Simulation summary

When Ca3OSi (Imma, no. 74) is calculated with r2SCAN shifted to the HSE06 gap, the long-wavelength refractive index is 3.55, the high-frequency dielectric constant is 12.6, the refractive index at a wavelength of 589 nm is 3.29, the birefringence in the long-wavelength limit is 0.015, the birefringence at 589 nm is 0.034 and the lowest photon energy with direct absorption coefficient α_dir ≥ 1 μm⁻¹ is 0.60 eV.
When CaCu3Fe2Sb2O12 (Pn-3) is calculated with r2SCAN+U shifted to the HSE06 gap, the long-wavelength refractive index is 2.17, the high-frequency dielectric constant is 4.73, the refractive index at a wavelength of 589 nm is 2.27, the reciprocal dispersive power is 14, the lowest photon energy with direct absorption coefficient α_dir ≥ 1 μm⁻¹ is 3.32 eV and the calculated absorption onset relative to the band gap is 0.12 eV.
We ran r2SCAN shifted to the HSE06 gap on BRbS3 (P2_1/c, no. 14) and found that its long-wavelength refractive index is 2.00, its high-frequency dielectric constant is 4.02, its refractive index at a wavelength of 589 nm is 2.06, its birefringence in the long-wavelength limit is 0.255, its birefringence at 589 nm is 0.295 and its reciprocal dispersive power is 23.
We ran r2SCAN+rVV10 shifted to the HSE06 gap on BiBr6HRb2 (Cm, no. 8) and found that its long-wavelength refractive index is 1.97, its high-frequency dielectric constant is 3.88, its refractive index at a wavelength of 589 nm is 2.05, its birefringence in the long-wavelength limit is 0.161, its birefringence at 589 nm is 0.192 and its reciprocal dispersive power is 16.
We ran r2SCAN shifted to the HSE06 gap on KBeCmF6 (P2_1/m, no. 11) and found that its long-wavelength refractive index is 1.47, its high-frequency dielectric constant is 2.15, its refractive index at a wavelength of 589 nm is 1.47, its birefringence in the long-wavelength limit is 0.012, its birefringence at 589 nm is 0.013 and its reciprocal dispersive power is 110.
We ran r2SCAN+rVV10 shifted to the HSE06 gap on NaPuRbS3 (P2_1/m, no. 11) and found that its long-wavelength refractive index is 2.32, its high-frequency dielectric constant is 5.36, its refractive index at a wavelength of 589 nm is 2.59, its birefringence in the long-wavelength limit is 0.336, its birefringence at 589 nm is 0.659 and its lowest photon energy with direct absorption coefficient α_dir ≥ 1 μm⁻¹ is 1.66 eV.
When Ba4ClHN2 (R-3m, no. 166) is calculated with r2SCAN+rVV10 shifted to the HSE06 gap, the long-wavelength refractive index is 2.28, the high-frequency dielectric constant is 5.19, the refractive index at a wavelength of 589 nm is 2.54, the birefringence in the long-wavelength limit is 0.009, the birefringence at 589 nm is 0.021 and the lowest photon energy with direct absorption coefficient α_dir ≥ 1 μm⁻¹ is 2.30 eV.
When NaSb5O8 (P-1) is calculated with r2SCAN shifted to the HSE06 gap, the long-wavelength refractive index is 2.08, the high-frequency dielectric constant is 4.34, the refractive index at a wavelength of 589 nm is 2.16, the birefringence in the long-wavelength limit is 0.092, the birefringence at 589 nm is 0.103 and the reciprocal dispersive power is 18.
We ran r2SCAN shifted to the HSE06 gap on CrCmOS2 (C2/m, no. 12) and found that its long-wavelength refractive index is 2.83, its high-frequency dielectric constant is 8.03, its refractive index at a wavelength of 589 nm is 3.20, its birefringence in the long-wavelength limit is 0.270, its birefringence at 589 nm is 0.422 and its lowest photon energy with direct absorption coefficient α_dir ≥ 1 μm⁻¹ is 2.31 eV.
We ran r2SCAN+rVV10 shifted to the HSE06 gap on SrBi2O4 (R-3m) and found that its long-wavelength refractive index is 2.14, its high-frequency dielectric constant is 4.57, its refractive index at a wavelength of 589 nm is 2.24, its birefringence in the long-wavelength limit is 0.130, its birefringence at 589 nm is 0.167 and its reciprocal dispersive power is 15.
We ran r2SCAN+rVV10 shifted to the HSE06 gap on Cl7Hg2K3 (I4/mmm, no. 139) and found that its long-wavelength refractive index is 1.82, its high-frequency dielectric constant is 3.32, its refractive index at a wavelength of 589 nm is 1.90, its birefringence in the long-wavelength limit is 0.001, its birefringence at 589 nm is 0.005 and its lowest photon energy with direct absorption coefficient α_dir ≥ 1 μm⁻¹ is 3.07 eV.
As measured, PbZr0.5Ti0.5O3 (alloy, P4mm) has a refractive index of 2.54 (film, ellipsometry at 633 nm). As measured, PbZr0.5Ti0.5O3 (perovskite, P4mm) has an electronic permittivity of 5.64 (film, spectroscopic ellipsometry). We ran r2SCAN shifted to the HSE06 gap on lead zirconate titanate 50/50 (I4mm, no. 107) and found that its long-wavelength refractive index is 2.37, its high-frequency dielectric constant is 5.62, its refractive index at a wavelength of 589 nm is 2.46, its birefringence in the long-wavelength limit is 0.002, its birefringence at 589 nm is 0.005 and its reciprocal dispersive power is 22.